Computed values

## Mg₄Ge₃Se₅Te₂ (space group R3m)
r2SCAN results
calculated E_g: 0.8 eV

## MgSnPbTe₃ (space group Imm2)
BLYP results
remark: doubtful: the gap is so narrow that the bands may be crossed or inverted
calculated E_g (direct): 1.033 eV

## GeO₂ (space group P2₁/c)
rev-vdW-DF2 results
calculated E_g (direct): 3.193 eV
measured: GeO2 (rutile, P42/mnm): band gap = 4.6 eV (single crystal, spectroscopic ellipsometry)

## NiCo₃AlTa (space group R3m)
EAM (force field) results
B_0: 161 GPa

## W₅V₄Ta (space group P4/mmm)
PET-MAD-S 1.6 (machine-learned potential) results
volume per atom: 15 Å3/atom

## BiLa₄S₇ (space group P-4m2)
PBEsol results
enthalpy of formation: -1.8 eV atom⁻¹

## rock-salt HgO (space group Fm-3m)
rev-vdW-DF2 results
B_0: 124 GPa
measured: HgO (Pnma): bulk modulus = 44 GPa

## GaSbO₄ (space group C2/m), +0.75% [010]/[001] shear strain
LAK results
calculated E_g: 2.4 eV

## Sc₄SbS₃ (space group I4/mmm)
r2SCAN results
enthalpy of formation: -1.8 eV atom⁻¹

## MoSn2S2Se4 (space group C2/m)
LDA results
remark: doubtful: it includes the strain energy of another functional's geometry
enthalpy of formation: -0.4 eV atom⁻¹

## Ti3MoCo2Si3 (space group Amm2), -1% biaxial strain in the (001) plane
HSEsol+SOC results
calculated E_g: 0.0 eV

## Ni₂PdRhGe₂ (space group P4mm), +0.75% [100] uniaxial strain
MACE-MPA-0 (machine-learned potential) results
strain energy per atom: 0.143 meV per atom
uniaxial stress (+ tensile, − compressive): 0.456 GPa

## Tl3TeO3F3 (space group R3)
HSE06 results
enthalpy of formation: -1.4 eV atom⁻¹

## Ni₁₃Pd₃ (space group P-6m2), external pressure of 5 GPa
SOGGA results
near-Fermi-level density of states (DOS, window half-width ≈ 0.4 eV): 1.560 states/eV per atom
spin polarization ratio near the Fermi energy: -62.26 %
maximum spin magnetic moment on a single atom: 0.686 μB

## Hf₃Se₄Te₂ (space group C2/m), external pressure of 2 GPa
rev-vdW-DF2 results
near-Fermi-level density of states (DOS, window half-width ≈ 0.2 eV): 0.186 states/eV per atom

## SiF₂O₃S₂ (space group P3₁21)
r²SCAN+D3(BJ) results
enthalpy of formation: -1.5 eV atom⁻¹

## NbZr₂B₆ (space group R-3m)
PBEsol+DMFT results
maximum PM-phase persistent d-shell moment: 0.000 μB
largest instantaneous d-electron local moment: 1.675 μB
quasiparticle mass enhancement factor m*/m_b: 1.030

## PbFe₃ (space group P4mm)
r2SCAN results
remark: not the ground state
near-Fermi-level density of states (DOS, window half-width ≈ 0.4 eV): 0.846 states/eV per atom
maximum spin magnetic moment on a single atom: 2.913 μB

## CuNa₅N₂ (space group I4/mmm), +1% [001] uniaxial strain
mBEEF results
volume per atom: 23 Å3/atom

## ZrReSe₄ (space group Cmmm), fixed ReTiSe₄ cell
r²SCAN+rVV10 results
near-Fermi-level density of states (DOS, window half-width ≈ 0.2 eV): 0.792 states/eV per atom

## SnNiLa (space group P-62m)
vdW-DF2 results
near-Fermi-level density of states (DOS, window half-width ≈ 0.2 eV): 0.414 states/eV per atom

## LuSbO₃ (space group R3m)
PBEsol results
enthalpy of formation: -2.4 eV atom⁻¹

## Pd6NiAg (space group P4/mmm), +0.5% uniaxial strain along [001]
PBEsol results
remark: doubtful
magnetization M: 0.2 Bohr magnetons per atom

## ZnBr₃ (space group C2)
PBEsol results
static relative permittivity: 6